Computed values

Q: What does PBEsol0 give for AsBi3Te6 (space group R3m, no. 160)?
A: The calculated lowest direct bandgap is 1.064 eV.

Task: estimate the PBEsol+DMFT result for Al4CoIr5 (space group P4/mmm, no. 123).
Answer: long-time d-shell moment in the paramagnet (maximum over sites) 1.826 μ_B and instantaneous d-shell moment (maximum over sites) 2.014 μ_B

Task: estimate the DFT-PBEsol result for Cr2Mo8Ta (space group C2/m, no. 12).
Answer: Debye characteristic temperature from elastic data 446.4 K

Q: What does DFT-HSE06 give for CoSiTa (space group R-3m, no. 166)?
A: The V/N is 15.0 Å^3/atom.

Task: estimate the DFT-r2SCAN result for CrGeAl2 (space group I4/mmm).
Answer: density of states within about 0.4 eV of the Fermi energy 0.388 states/eV per atom and maximum spin magnetic moment on a single atom 2.868 μ_B

Q: What does DFT-HSE06 give for As4In7PSb2 (space group R3m, no. 160)?
A: The formation energy from the elements is -0.29 eV per atom.

Q: What does Stillinger-Weber (force field) give for CdZn5Se4Te2 (space group P31m) (-1.6% biaxial strain in the (0001) plane)?
A: The V/N is 25.0 Å^3/atom.

Q: What does rVV10 give for C18H18Cl2N2O2 (space group P-1, no. 2) (-3% biaxial strain in the (010) plane)?
A: The V/N is 9.5 Å^3/atom.
As measured, unstrained C18H18Cl2N2O2 (P-1) has a volume of 10.47 Å³/atom (295 K, diffraction).

Q: What does r2SCAN+D3(BJ) give for 1T-Te2Ti (-3% biaxial strain in the (11-20) plane)?
A: The V/N is 25.8 Å^3/atom.
Measurements on unstrained Te2Ti (P-3m1) find a volume of 26.76 Å³/atom (diffraction).

Task: estimate the DFT-r2SCAN result for InScZnO4 (space group R3m).
Answer: V/N 12.7 Å^3/atom

Task: estimate the DFT-HSE06 result for La2Sn3Zn5 (space group P-4m2, no. 115).
Answer: calculated bandgap energy 0.00 eV

Q: What does vdW-DF3-opt2 give for CaO2PbS2Zn2 (space group P3m1, no. 156)?
A: The calculated bandgap energy is 2.24 eV.

Q: What does AM05 give for NRuZr2 (space group Immm, no. 71) (on the lattice of TiZr2N)?
A: The density of states within about 0.2 eV of the Fermi energy is 0.993 states/eV per atom and the Fermi velocity averaged over the Fermi surface is 2.349 10⁵ m/s.

Q: What does SevenNet-l3i5 (machine-learned potential) give for InLa4Pd5 (space group P4/mmm, no. 123)?
A: The V/N is 23.6 Å^3/atom.

Task: estimate the DFT-PBEsol result for Co2NiRuAl4 (space group Pmm2) (remark: without LO-TO splitting).
Answer: highest-frequency Γ mode without LO–TO splitting 414 cm-1

Task: estimate the DFT-PBEsol result for Sr2ScRuO6 (space group P4/mmm) (P4/mmm order with 67% unlike pairs).
Answer: V/N 12.5 Å^3/atom

Task: estimate the PET-OMat-S (machine-learned potential) result for C2GeSi7 (space group Imm2, no. 44) (+1.5% shear strain between [010] and [001]).
Answer: E(ε) − E(0) 1.044 meV per atom and shear stress component 1.423 GPa

Task: estimate the evGW@r2SCAN result for SrCu2TiS4 (space group I222) (at 3 GPa).
Answer: calculated lowest direct bandgap 1.194 eV

Task: estimate the PET-MAD-S 1.6+D3(BJ) (machine-learned potential) result for C5H5Cl3GaN (space group P21/c, no. 14).
Answer: V/N 14.7 Å^3/atom
When it is measured, the volume is 14.96 Å³/atom (123 K, diffraction).

Task: estimate the OFR2 result for O8U3 (space group Cmmm, no. 65) (started as C222) (remark: doubtful).
Answer: density of states within about 0.4 eV of the Fermi energy 0.438 states/eV per atom and spin polarisation in the vicinity of the Fermi level 88.82 %

Q: What does LAK give for O9Pb3Ti2Zr (space group Cmmm, no. 65) (at 6 GPa)?
A: The calculated bandgap energy is 2.67 eV.

Q: What does DFT (LDA) give for Se2W (space group P-6m2, no. 187)?
A: The V/N is 21.7 Å^3/atom.
In experiments on Se2W (P63/mmc), the volume is 20.26 Å³/atom (diffraction).

Task: estimate the DFT-PBEsol result for Au2Cr (space group Pnma, no. 62) (remark: not the ground state).
Answer: polycrystalline longitudinal sound velocity 3.601 km s⁻¹, transverse sound velocity vt of the polycrystalline aggregate 1.660 km s⁻¹ and Debye characteristic temperature from elastic data 219.7 K

Task: estimate the HSE06+BSE result for corundum-type Mg4Nb2O9.
Answer: EB of the lowest-lying direct exciton 1.242 eV, lowest dipole-allowed exciton energy 4.341 eV and refractive index at 589 nm including excitonic effects 2.014

Q: What does PET-MAD-S 1.6 (machine-learned potential) give for Hg3S2Se2Zn (space group P3m1, no. 156)?
A: The formation energy from the elements is -0.37 eV per atom.

Task: estimate the DFT-r2SCAN result for InNa4S8ScY2 (space group C2/m, no. 12) (+2% biaxial strain in the (100) plane).
Answer: V/N 22.2 Å^3/atom

Q: What does DFT-PBEsol give for AgCo2Nb (space group P4/mmm, no. 123) (P4/mmm order with 33% unlike pairs)?
A: The V/N is 13.5 Å^3/atom.

Q: What does MACE-MPA-0 (machine-learned potential) give for RuS2Sc6 (space group P-62m, no. 189)?
A: The elastic constant C44 is 61.07 GPa, the Poisson's ratio from the Hill-averaged bulk and shear moduli is 0.346, the polycrystalline longitudinal sound velocity is 5.267 km s⁻¹, the transverse sound velocity vt of the polycrystalline aggregate is 2.556 km s⁻¹ and the Debye characteristic temperature from elastic data is 321.7 K.

Q: What does DFT-PBEsol give for CuLaSiZn2 (space group Imm2, no. 44) (on the lattice of LaAuZn2Si)?
A: The density of states within about 0.2 eV of the Fermi energy is 0.388 states/eV per atom.

Q: What does Stillinger-Weber (force field) give for CdHg3S4 (space group Pc)?
A: The V/N is 25.1 Å^3/atom.

Task: estimate the DFT-PBEsol result for Ag4GeSe2SnTe4 (space group Cm, no. 8).
Answer: formation energy from the elements -0.07 eV per atom

Q: What does SevenNet-l3i5 (machine-learned potential) give for Ca2TiO4 (space group P4122) (remark: without LO-TO splitting)?
A: The highest-frequency Γ mode without LO–TO splitting is 644 cm-1.